DFT results

With DFT (PBEsol), we obtain for Al₂ScGa₃N₆ (space group P31m) a unit-cell parameter a of 5.583 Å, a unit cell dimension c of 5.105 Å, a crystal density of 4.725 g/cm3 and a ⟨dNN⟩ of 1.928 Å.

With GFN1-xTB (tight binding), we obtain for SnGe₅Si₂ (space group R3m) a calculated electronic band gap of 0.00 eV.

With DFT (PBEsol), we obtain for NaTa3O8 (space group Pmmn) a V/N of 14.3 Å3/atom. Experiment gives NaTa3O8 (Ibam) a volume of 11.05 Å³/atom (diffraction).

Calculations on Zr2SnMoTe8 (space group P2/m) with SCAN (remark: not the ground state; doubtful: it includes the strain energy of another functional's geometry) yield a formation enthalpy of -0.49 eV per atom.

Calculations on Al₂LaN₃ (space group P3̄m1) with PET-OMAD-S (machine-learned potential) yield a B0 of 177 GPa.

Calculations on NiPtRu₂ (space group Pmmm) with DFT (PBEsol) yield a calculated electronic band gap of 0.00 eV.

Calculations on Mg₄SiGe (space group P4/mmm) with DFT (r2SCAN) yield a formation enthalpy of -0.27 eV per atom.

With GLLB-SC, we obtain for sodium tetrafluoroaurate (space group I4/mcm) (remark: doubtful) an effective mass of electrons of 3.28 m0.

With DFT (LDA), we obtain for Sb₂Ga₂N₃As (space group Cm) a formation enthalpy of -0.02 eV per atom.

With DFT (PBEsol), we obtain for Sn₂Ni₂Cu₃Ag (space group Pm) a V/N of 14.0 Å3/atom.

Calculations on MgCu2-type V₂Zr with DFT (PBEsol) yield a V/N of 15.9 Å3/atom. As measured, V2Zr (Fd-3m) has a volume of 17.09 Å³/atom (diffraction).

With DFT (LDA), we obtain for HfMgAs₂ (space group R3̄m) a formation enthalpy of -0.79 eV per atom.